Simulation summary

At the DFT-r2SCAN level, Al5Ta4 (I4/mmm, tetragonal) shows a volume of 16 Å³ per atom.
According to LDA+U, TmPtSb (F-43m) has a volume of 23 Å³ per atom.
At the DFT-PBEsol level, CaPd2GeSi (I4mm) shows a volume of 18 Å³ per atom.
At the r2SCAN+D3(BJ) level, beta-arsenic tritelluride (remark: doubtful: two programs disagree under rVV10) shows a volume of 28 Å³ per atom. Experimentally, As2Te3 (C2/m) has a volume of 28.45 Å³/atom (diffraction).
At the DFT-r2SCAN level, CIn5P4 (I4/m, tetragonal) shows a volume of 19 Å³ per atom.
According to DFT-HSE06, CsRbNa4P2 (Pmm2) has a volume of 31 Å³ per atom.
According to SOGGA, MgSe4Ta2 (Pnnm, orthorhombic) has a volume of 20 Å³ per atom.
According to DFT-PBEsol, YSc2InC (P4/mmm) has a volume of 20 Å³ per atom.
At the DFT-PBEsol level, Cu5La2Ni4Pd (Cmmm, orthorhombic) shows a volume of 15 Å³ per atom.
According to PET-OMat-S (machine-learned potential), Pd13Sn2 (P-1, triclinic) has a volume of 16 Å³ per atom.
At the MACE-MPA-0 (machine-learned potential) level, Ca2S4Sn (Pbam, orthorhombic) shows a volume of 23 Å³ per atom.
According to PET-OMAD-S (machine-learned potential), Au2CuTe4 (C2/m, monoclinic) has a volume of 24 Å³ per atom.
At the DFT-PBEsol level, ScZn2Zr (P4/mmm, tetragonal) shows a volume of 18 Å³ per atom.
According to mBEEF, strontium orthostannate (Sr2SnO4) (Fddd, orthorhombic) has a volume of 18 Å³ per atom.
At the DFT-PBEsol level, BaO8Tl2W2 (R-3m, rhombohedral) shows a volume of 18 Å³ per atom.
According to DFT-r2SCAN, Hf6In5Sb (Cmmm, orthorhombic) has a volume of 21 Å³ per atom.
According to SevenNet-0 (machine-learned potential), HfTa3 (P4/mmm, tetragonal) has a volume of 19 Å³ per atom.
According to DFT-PBEsol, Ni2Cu4SnSb7 (Pm) has a volume of 20 Å³ per atom.
According to DFT-r2SCAN, CdIn5Pd2 (Amm2, orthorhombic) has a volume of 21 Å³ per atom.
At the DFT-HSE06 level, Cs3H3K2NaP3 (R3, rhombohedral) shows a volume of 31 Å³ per atom.
At the DFT-r2SCAN level, Ni2SiZr (P6_3/mmc, hexagonal) shows a volume of 14 Å³ per atom.
At the DFT-PBEsol level, N3Sc2Zr (Immm, orthorhombic) shows a volume of 11 Å³ per atom.
According to r2SCAN+D3(BJ)-ATM, AuLaO (P4/nmm, tetragonal) has a volume of 20 Å³ per atom.
According to PET-MAD-S 1.6 (machine-learned potential), Mg5Rh6Cu (Immm) has a volume of 14 Å³ per atom.
At the DFT-r2SCAN level, orthogersdorffite (nickel sulfarsenide) shows a volume of 15 Å³ per atom. Experiment gives NiAsS (P213) a volume of 15.28 Å³/atom (diffraction).
According to DFT-PBEsol, Cr3Fe (R-3m, rhombohedral) has a volume of 11 Å³ per atom.
At the PET-MAD-S 1.6 (machine-learned potential) level, AgAu5 (Cmmm, orthorhombic) shows a volume of 18 Å³ per atom.
According to MACE-MPA-0+D3(BJ) (machine-learned potential), Al3As2InSb2 (R3m, rhombohedral) has a volume of 27 Å³ per atom.
At the DFT-r2SCAN level, Au2In3Sb5 (C2/m, monoclinic) shows a volume of 26 Å³ per atom.
According to DFT-PBEsol, Al3Co3Li3Nb2Ta (Imm2, orthorhombic) has a volume of 13 Å³ per atom.
At the DFT-r2SCAN level, Co2CuNb2 (P4/mbm, tetragonal) shows a volume of 14 Å³ per atom.
According to DFT-r2SCAN, Ir3MgY3Zn2 (Amm2, orthorhombic) has a volume of 19 Å³ per atom.